DFT results

We ran r2SCANh on PbGe3Te4 in R3m and found that its computed band gap is 1.1 eV.

We ran LDA on C3H3BrN2O3 in P21/m (at 4 GPa) and found that its computed band gap is 2.8 eV.

When α′-Ag3In in Pm-3m (+2.4% uniaxial strain along [111]) is calculated with LDA, the computed band gap is 0.0 eV.

When BaAlGe in P-6m2 is calculated with rev-vdW-DF2, the computed band gap is 0.0 eV. Experiment gives it a band gap of 0 eV (a metal, no gap).

When BeHg3TeSe3 in Cm is calculated with HSE06, the computed band gap is 0.5 eV.

We ran r2SCAN+rVV10 on GeSb4S7 in P-3m1 and found that its computed band gap is 0.5 eV.

When C9H9ClN2O2 in P-1 (+0.8% biaxial strain in the (001) plane) is calculated with r2SCAN+D3(BJ), the computed band gap is 2.6 eV.

We ran r2SCAN on In5BN5P in Cm and found that its computed band gap is 0.0 eV.

We ran r2SCAN on InGeP in P3m1 (+0.75% biaxial strain in the (0001) plane) and found that its computed band gap is 0.2 eV.

We ran PBEsol on AgCuHgSnTe4 in I-4 (+3% uniaxial strain along [100]) and found that its computed band gap is 0.0 eV.

When CdZrO3 in R-3 is calculated with HSE12s, the computed band gap is 5.0 eV.

When WCrOs in Imma is calculated with AM05, the computed band gap is 0.0 eV.